{"compound": "NbMn", "system": "(010) surface slab, around 11 Å thick, {110} surface in the parent cubic setting", "method": "PBE", "work function Φ [eV]": 4.41}
{"compound": "rhombohedral Ca2N", "space_group": "R-3m, #166", "system": "(11-20) face, 8.9-Å-thick slab", "measured": "Ca2N (R-3m): work function 2.6 eV (photoemission)", "method": "r²SCAN+rVV10", "work function Φ [eV]": 2.36}
{"compound": "C", "space_group": "Fmmm", "system": "sheet, 4 layers", "measured": "C (graphene, P63/mmc): work function 4.6 eV (monolayer)", "method": "HSE06", "work function Φ [eV]": 4.27}
{"compound": "CuAu-type LiBi", "system": "(110) face, 14.1-Å-thick slab", "method": "PBEsol", "work function Φ [eV]": 3.90}
{"compound": "orthorhombic ordered NiGe0.5Si0.5", "space_group": "Pmn21, #31", "system": "(100) face, 6.8-Å-thick slab", "method": "PBE", "work function Φ [eV]": 4.61}
{"compound": "fcc Ac", "system": "(110) face, 7.8-Å-thick slab", "method": "LDA", "work function Φ [eV]": 2.98}
{"compound": "trigonal TaWN2", "space_group": "P3m1, #156", "system": "(11-20) face, 4.6-Å-thick slab", "method": "PBEsol", "work function Φ [eV]": 3.42}
{"compound": "orthorhombic Ti4CN", "space_group": "Cmmm, #65", "system": "(100) face, 10.6-Å-thick slab", "method": "r²SCAN", "work function Φ [eV]": 3.63}
{"compound": "orthorhombic FeB4", "space_group": "Pnnm, #58", "system": "(010) face, 10.5-Å-thick slab", "method": "PBE", "remark": "doubtful", "work function Φ [eV]": 5.78}
{"compound": "tetragonal RuRhAl2", "space_group": "P4/mmm, #123", "system": "(110) face, 6.4-Å-thick slab", "method": "PBE", "work function Φ [eV]": 4.72}
{"compound": "ScGe", "space_group": "Cmcm", "system": "(001) surface, 11.2 Å film", "method": "PBE", "work function Φ [eV]": 3.67}
{"compound": "trigonal NbGaC2", "space_group": "P-3m1, #164", "system": "(11-20) face, 5.3-Å-thick slab", "method": "PBE", "work function Φ [eV]": 4.54}
{"compound": "As2Se3", "system": "I substituting for Se (site 1 of 3) in a sheet, doped with 5.56% iodine", "method": "PBEsol", "remark": "doubtful", "work function Φ [eV]": 4.38}
{"compound": "hexagonal SrPtAs", "space_group": "P63/mmc, #194", "system": "(11-20) face, 10.7-Å-thick slab", "method": "PBE", "work function Φ [eV]": 3.70}
{"compound": "tetragonal Nb4CN2", "space_group": "I4/mmm, #139", "system": "(100) face, 6.6-Å-thick slab", "method": "r²SCAN", "work function Φ [eV]": 3.38}
{"compound": "Al2PbGeI2", "system": "In substituting for Ge in a sheet, 1 in 4", "method": "PBE", "remark": "doubtful", "work function Φ [eV]": 3.97}
{"compound": "Co", "system": "(110) surface slab, thickness: approx. 8 Å", "method": "PBE+rVV10L", "work function Φ [eV]": 4.46}
{"compound": "GeSb2SeTe3", "space_group": "R3m", "system": "sheet, 2 layers", "method": "LDA", "remark": "doubtful", "work function Φ [eV]": 4.38}
{"compound": "monoclinic Sb4As3Br3", "space_group": "C2/m, #12", "system": "ultrathin sheet, N = 2 layers", "method": "optB86b-vdW", "work function Φ [eV]": 5.03}
{"compound": "orthorhombic ordered Hf0.5Ti0.5Si", "space_group": "Pmc21, #26", "system": "(010) face, 5.1-Å-thick slab", "method": "revPBE", "work function Φ [eV]": 4.01}
{"compound": "TiSi", "space_group": "P63/mmc", "system": "(10-10) surface, 8.9 Å film", "method": "PBEsol", "work function Φ [eV]": 4.37}
{"compound": "Mo", "system": "(111) face, 6.3-Å-thick slab", "measured": "work function 4.36 eV (bcc, single crystal, (111) face)", "method": "PBE", "work function Φ [eV]": 3.92}
{"compound": "orthorhombic CoFe", "space_group": "Imma, #74", "system": "(001) face, 4.0-Å-thick slab", "method": "LDA", "work function Φ [eV]": 4.83}
{"compound": "L12 HfAl3", "system": "(111) face, 21.1-Å-thick slab", "method": "PBE", "work function Φ [eV]": 4.36}
{"compound": "orthorhombic NbMoSe4", "space_group": "Pmmn, #59", "system": "ultrathin sheet, N = 2 layers", "method": "vdW-DF2", "work function Φ [eV]": 5.88}
{"compound": "Fe4Co", "space_group": "C2/m", "system": "(100) surface, 10.4 Å film", "method": "LDA", "remark": "doubtful", "work function Φ [eV]": 4.60}
{"compound": "hexagonal TiSe", "space_group": "P63/mmc, #194", "system": "(10-10) face, 5.8-Å-thick slab", "method": "PBEsol", "work function Φ [eV]": 3.91}
{"compound": "BiSbTe3", "system": "Pb substituting for Sb in a sheet, under +3% of biaxial strain in its plane, 25% Pb", "method": "HSE06", "work function Φ [eV]": 5.53}
{"compound": "Sr", "space_group": "Fm-3m", "system": "(001) surface, 18.0 Å film", "measured": "Sr (fcc, Fm-3m): work function 2.74 eV (photoelectric)", "method": "HSE06", "work function Φ [eV]": 2.58}
{"compound": "rhombohedral Ag3Al4", "space_group": "R3m, #160", "system": "(11-20) face, 5.8-Å-thick slab", "method": "PBEsol", "work function Φ [eV]": 4.23}
{"compound": "pyrite-type NiS2", "space_group": "Pa-3, #205", "system": "(001) face, 5.5-Å-thick slab", "method": "r²SCAN", "work function Φ [eV]": 5.13}
{"compound": "orthorhombic PdGe", "system": "(001) face, 12.7-Å-thick slab", "method": "PBE", "work function Φ [eV]": 4.46}